First-principles data

Formula	Space group	System	Functional	Remark	Result	experiment
Mo2Nb2O11	#166	2D sheet, 2 layers thick	HSE12	-	ionization energy 10.16 eV	-
NbAgSe3	#63	-	r²SCAN	-	volume 21.4 Å³/atom	-
Al2Pt5Mg	#139	(1 0 0) face, thickness t = 6.0 Å	GGA-PBEsol	doubtful	density of states within about 0.2 eV of the Fermi level 0.564 states/eV per atom	-
Mg2AgAuO4	Cmmm	-	GGA-PBEsol	-	calculated band gap 0.00 eV	-
BeNaP	#129	(1 0 0) face, thickness t = 13.1 Å	GGA-PBEsol	-	calculated band gap 1.35 eV	-
GaNiV	#107	-	GGA-PBEsol	-	bulk modulus 188 GPa	-
Sn2Mg2Ca2Ba	#166	(10-11) face, thickness t = 4.3 Å	HSE	doubtful: it includes the strain energy of another functional's geometry	surface energy 0.76 J/m2	-
AgSr2	-	thin (101)-oriented layer, ~10 Å thick, outermost Sr replaced by La	SOGGA	-	work function 2.75 eV	-
ZrNiSi	P4/nmm	(001) surface, 12.7 Å film	GGA-PBEsol	-	surface energy 1.92 J/m2	-
TlScNa2Cl6	#146	Sc_Tl[0], 40-atom cell, chemical potentials of the pure elements	DFT-LDA	-	formation energy -0.23 eV	-
CeGa2	P6/mmm	-	vdW-DF2	-	net magnetic moment 0.26 μB/atom	saturation moment per atom 0.4667 μB
FeRuMgP2	#119	-	PBEsol+DMFT	-	largest lasting moment of a d shell in the paramagnet 0.262 μB; largest instantaneous moment of a d shell 1.673 μB	-
NiInO3	#62	-	GGA-PBEsol	-	spin polarisation near the Fermi level 6.19 %; largest spin moment on one atom 0.531 μB	-
RhFeTi4	#123	(1 0 1) face, thickness t = 8.6 Å	r²SCAN	-	mean distance to the nearest neighbour 2.488 Å; distance between the film's outermost nuclei 7.553 Å; shortest distance between two atoms 2.279 Å	-
Zn5NbHf4	#123	-	HSE	-	calculated band gap 0.00 eV	-
BaCaCdAs2	Cmc21	(100) surface, 8.8 Å film	GGA-PBEsol	-	surface energy 0.86 J/m2	-
Ga2SeS	P-3m1	sheet, 2 layers	GLLB-SC	-	calculated smallest direct gap 3.063 eV	-
Ti4LaCa3O12	#6	F_O (site 4 of 8), 1 of 24 replaced	r²SCAN	-	substitution energy 0.36 eV	-
Nb3TaSc4O16	#5	-	GGA-PBEsol	-	volume 11.6 Å³/atom	-
Ni3Pd2GeSi3	#38	-	PET-OMat-S (machine-learned potential)	-	volume 13.2 Å³/atom	-
GaPdMg	#189	-	r²SCAN	-	density of states within about 0.4 eV of the Fermi level 0.344 states/eV per atom	-
Zn2Ir3	#166	(10-11) face, thickness t = 4.7 Å	SOGGA	doubtful: it includes the strain energy of another functional's geometry	surface energy 2.59 J/m2	-
PtSnHfS2Se4	#8	-	r2SCAN+D3(BJ)	-	volume 23.4 Å³/atom	-
CdTe	#62	(1 0 0) face, thickness t = 14.1 Å	GGA-PBEsol	-	electron affinity 4.77 eV	CdTe (F-43m): electron affinity 4.28 eV (p-type)